crystal & space group & system & functional & remark & average volume per atom [Å³/atom] & experiment \\
\hline
Sn$_{2}$TiHfS$_{8}$ & C2/m & - & MACE-MPA-0+D3(BJ) (machine-learned potential) & - & 22 & - \\
Ti2RuFeO6 & R3 & - & PBEsol & - & 10 & - \\
TiZr$_{2}$O$_{6}$ & P$\bar{3}$m1 & under 12 GPa & PBE & - & 10 & - \\
Sr$_{6}$N$_{2}$BiSb & Fm$\bar{3}$m & - & r²SCAN & - & 28 & - \\
ordered InP$_{0.5}$Sb$_{0.5}$ & R3m & - & PBEsol & - & 30 & - \\
Co2PtPd & Pmmm & +1.5% biaxial strain in the (001) plane & PET-OMat-S (machine-learned potential) & - & 14 & - \\
ordered GaP$_{0.4}$As$_{0.6}$ & I$\bar{4}$m2 & (001)-plane biaxial strain: -1.6% & GFN1-xTB (tight binding) & - & 23 & - \\
Sn$_{2}$ZrSr$_{3}$O$_{9}$ & Pmm2 & - & r²SCAN & doubtful & 14 & - \\
ordered In$_{0.5}$Al$_{1.5}$O$_{3}$ & R3 & (10$\bar{1}$0)-plane biaxial strain: +1.5% & PBEsol & - & 10 & - \\
rock-salt NbC & Fm$\bar{3}$m & - & PBE & - & 11 & volume = 11.16 Å³/atom (diffraction) \\
Al$_{2}$B$_{4}$N$_{3}$P$_{3}$ & Amm2 & - & LDA & - & 13 & - \\
CdSnSe2 & P-6m2 & at 6 GPa & rVV10 & - & 28 & - \\